First-principles data

1. Hf3Ir (space group P63/mmc), at 5 GPa: rSCAN theoretical electronic band gap 0.0 eV
2. AlNbO4 (aluminum niobate) (space group Cmmm): GW (G0W0 from PBE) theoretical electronic band gap 2.9 eV
3. β-tin monosulfide (space group Cmcm): HSE06@PBE theoretical electronic band gap 0.7 eV [measured: SnS (herzenbergite, Pnma): band gap = 1.1 eV (indirect)]
4. ordered W0.5Mo0.5Te2 (space group P-6m2), -1.6% biaxial strain in the (0001) plane: HSE06@PBE theoretical electronic band gap 1.1 eV
5. W3S5Se (space group Cm), +3% biaxial strain in the (001) plane, other dimensions held: GFN1-xTB (tight binding) theoretical electronic band gap 1.2 eV
6. ordered In0.5Ga0.5Te (space group P3m1): PBE+D3(BJ) (remark: doubtful: the gap is so narrow that the bands may be crossed or inverted) theoretical electronic band gap 0.1 eV
7. orthorhombic germanium monosulfide, +1% uniaxial strain along [010]: GW (G0W0 from PBE) theoretical electronic band gap 1.4 eV [measured: unstrained GeS (Pnma): band gap = 1.6 eV]
8. BeZnSe2 (space group P3m1): HSE06@PBE theoretical electronic band gap 3.1 eV
9. ordered SrZr0.5Ti0.5O3 (space group P4/mmm): LAK theoretical electronic band gap 2.4 eV
10. ordered SnS0.5Te0.5 (space group P4/mmm): PBE+U theoretical electronic band gap 0.0 eV
11. ordered YSc0.5In1.5N3 (space group C2), +1.6% uniaxial strain along [001]: PBEsol theoretical electronic band gap 1.3 eV
12. T′-La2PdO4, at 2 GPa: r²SCAN theoretical electronic band gap 0.0 eV
13. Si2N2O (space group Cmc21), -1% biaxial strain in the (001) plane: HSE06@PBE theoretical electronic band gap 6.8 eV
14. NaLuHf2O6 (space group Pmm2): HSE06@PBE theoretical electronic band gap 4.8 eV
15. Sr2CaMoO6 (space group Fm-3m), at 4.5 GPa: HSE06@PBE theoretical electronic band gap 3.9 eV [measured: Sr2CaMoO6 (P21/c) at ambient pressure: band gap = 2.7 eV (powder, diffuse reflectance)]
16. omeiite (OsAs2), +1.5% biaxial strain in the (010) plane, other dimensions held: PBEsol theoretical electronic band gap 0.5 eV [measured: unstrained OsAs2 (Pnnm): optical gap = 0.9 eV (300 K, direct)]